DFT results

[revPBE] thallium lead iodide (TlPbI3) (Pm-3m): effective mass of electrons = 0.19 m₀
[rSCAN] lonsdaleite (C) (P63/mmc), +2% biaxial strain in the (0001) plane, other dimensions held: effective mass of electrons = 0.38 m₀; vs expt.: unstrained C (diamond, Fd-3m): electron mass 0.386 m_e (single crystal, conductivity, time-resolved cyclotron resonance)
[MS2] 2H-SiGe: effective mass of electrons = 0.28 m₀
[GLLB-SC] silica (SiO2) (P6222), biaxial ε∥ = +1.2%, (10-10) plane (remark: doubtful: the differences between the cells may be largely numerical noise or rounding): effective mass of electrons = 0.57 m₀; vs expt.: SiO2 (amorphous): electron mass 0.5 m_e (film, tunnelling effective mass, thermally grown thin oxide, Fowler-Nordheim tunnelling)
[GGA-PBE] Zn4GeSi3As8 (P-4): effective mass of electrons = 0.04 m₀
[WC] SnHf2Sr3O9 (P-3m1), +1.6% equibiaxial strain in (0001), other strain components zero: effective mass of electrons = 0.38 m₀
[GGA-PBE] double perovskite cesium silver indium bromide (remark: doubtful: the gap is so narrow that the bands may be inverted): effective mass of electrons = 0.17 m₀
[GLLB-SC] Li3NaC2O6 (C2/m): effective mass of electrons = 0.83 m₀
[GGA-PBE] Ga4Se3Te3, two-dimensional structure, keeping the Sb4Se3Te3 lattice (remark: doubtful: the gap is so narrow that the bands may be inverted): effective mass of electrons = 0.16 m₀
[GGA-PBE] ZrHfS4 (P2/m), biaxial ε∥ = +1%, (100) plane (remark: doubtful): effective mass of electrons = 0.60 m₀
[GFN1-xTB (tight binding)] α-silicon nitride (P31c), +3% equibiaxial strain in (0001), other strain components zero: effective mass of electrons = 0.82 m₀; vs expt.: Si3N4 (amorphous): electron mass 0.5 m_e (film, approximate value)
[GGA-PBEsol] Ge3TiO8 (P2/m), keeping the Ge3HfO8 lattice: effective mass of electrons = 0.31 m₀
[PW91] TiGeO4 (Pmmm), [100] axis strained uniaxially by -2%: effective mass of electrons = 0.52 m₀
[r²SCAN] IGZO (InGaZnO4) (R3m), biaxial ε∥ = +2%, (0001) plane: effective mass of electrons = 0.22 m₀; vs expt.: unstrained InGaZnO4 (amorphous): electron mass 0.34 m_e
[GGA-PBE] Al8GaInAs10 (Cm), biaxial ε∥ = +2%, (100) plane: effective mass of electrons = 0.08 m₀
[LAK] TaScBa2O6 (Pmm2), biaxial ε∥ = -3%, (010) plane (remark: doubtful): effective mass of electrons = 0.46 m₀
[r²SCAN] Ga4SeS3, two-dimensional structure: effective mass of electrons = 0.23 m₀
[r²SCAN+rVV10] InAl4Sb5 (R3m), at 3 GPa (remark: doubtful): effective mass of electrons = 0.32 m₀
[DFT-LDA] 8H-zinc sulfide, biaxial ε∥ = -1.5%, (10-10) plane: effective mass of electrons = 0.16 m₀; vs expt.: unstrained ZnS (F-43m): electron mass 0.2 m_e (infrared cyclotron resonance in pulsed fields)
[vdW-DF-C09] InSe, sheet, +2.4% biaxial strain in its plane: effective mass of electrons = 0.18 m₀
[GGA-PBE] cubic lead fluoride: effective mass of electrons = 0.68 m₀
[r²SCAN+D3(BJ)] TlCsBrF2 (Imm2) (remark: doubtful): effective mass of electrons = 0.74 m₀
[PBE+D3(BJ)] rock-salt rubidium bromide, biaxial ε∥ = +1%, (001) plane: effective mass of electrons = 0.38 m₀
[DFT-LDA] Al2In2S3Se (Pm) (remark: doubtful): effective mass of electrons = 0.33 m₀